Calculated properties

With SevenNet-0 (machine-learned potential), we obtain for Ca₂AuO₂Cl (R3̄m, rhombohedral) a C44 of 15.11 GPa, a Hill-averaged Poisson ratio of 0.346, a vL (polycrystal) of 4.390 km s⁻¹, a transverse elastic wave velocity in the polycrystal of 2.128 km s⁻¹ and a ΘD (elastic) of 264.2 K. Calculations on S on the Te site (STe) (3-fold site) in In₂Te₃ (indium(III) telluride) (Cm, monoclinic) (1 of 21 replaced) with hybrid DFT (HSE06) yield a calculated maximum bandgap in the neighbourhood of the Fermi energy of 0.847 eV and a calculated gap between the highest occupied and lowest unoccupied levels of 0.847 eV. When undoped In2Te3 (F-43m) is measured, the band gap is 1.2 eV. Calculations on a neutral Ge interstitial in ScGe (Pnma) (32-atom cell) with DFT (r2SCAN) yield a maximum displacement of a host atom from its unrelaxed position of 0.501 Å. With hybrid DFT (HSE06), we obtain for a (0001) surface slab of Sc₄Co₂Au (~14 Å thick, indexed on the ordered crystal's axes, outermost Sc replaced by Zr) a near-Fermi-level density of states (DOS, window half-width ≈ 0.2 eV) of 0.356 states/eV per atom. With vdW-DF3-opt2, we obtain for the (110) face of Ta₂WAl (P4/mmm, tetragonal) (slab thickness = 9.4 Å) (remark: doubtful: it includes the strain energy of another functional's geometry) an E_surf of 2.36 J m-2. With hybrid DFT (HSE06), we obtain for the (001) face of rock-salt scandium arsenide (slab thickness = 16.2 Å) a calculated VBM–CBM gap of 0.00 eV. In the lab, bulk ScAs (Fm-3m) shows a band gap of 0 eV (metallic, no gap). With DFT (r2SCAN), we obtain for the (110) face of NbMo₂ (I4/mmm, tetragonal) (slab thickness = 11.2 Å) (remark: doubtful) a near-Fermi-level density of states (DOS, window half-width ≈ 0.2 eV) of 0.663 states/eV per atom. With hybrid DFT (HSE06), we obtain for RbK₂LaI₆ (R3, rhombohedral) a calculated maximum bandgap in the neighbourhood of the Fermi energy of 4.757 eV and a calculated gap between the highest occupied and lowest unoccupied levels of 4.757 eV. Calculations on Co on the Ga site (CoGa) in NaCl-type gallium nitride (dopant: Co, 12.5%) with PBE0 yield a calculated maximum bandgap in the neighbourhood of the Fermi energy of 2.276 eV and a calculated gap between the highest occupied and lowest unoccupied levels of 2.276 eV. When undoped GaN (wurtzite, P63mc) is measured, the band gap is 3.42 eV (300 K). With DFT-PBEsol, we obtain for CaCu2GeSe4 (I-42m) an electron effective mass of 0.12 m_e. With HSE12, we obtain for Se substituting for P (site 1 of 3) in Al2B6N5P3 (P3m1) (8.33% Se) a calculated maximum bandgap in the neighbourhood of the Fermi energy of 1.134 eV and a calculated gap between the highest occupied and lowest unoccupied levels of 0.000 eV. Calculations on the (100) face of Si₂CGe (Fmm2, orthorhombic) (slab thickness = 3.5 Å) with DFT (r2SCAN) yield an E_surf of 1.16 J m-2.